DFT results

| Formula | Symmetry | System | experimental value | Method | Remark | Highest optical phonon frequency at Γ [cm^-1] |
|---|---|---|---|---|---|---|
| Sb2O3 | P31c | - | Sb2O3 (Pccn): highest zone-centre phonon = 683.3 cm⁻¹ (powder, Raman) | r2SCAN | without LO-TO splitting | 659 |
| Ta2W2Cu | C2/m | - | - | EAM (force field) | without LO-TO splitting | 214 |
| Zn3TeS2 | I212121 | +3% biaxial strain in the (001) plane, other dimensions held | - | r2SCAN | without LO-TO splitting | 293 |
| CdPdAu6 | I4/mmm | at 2 GPa | - | PBEsol | without LO-TO splitting | 169 |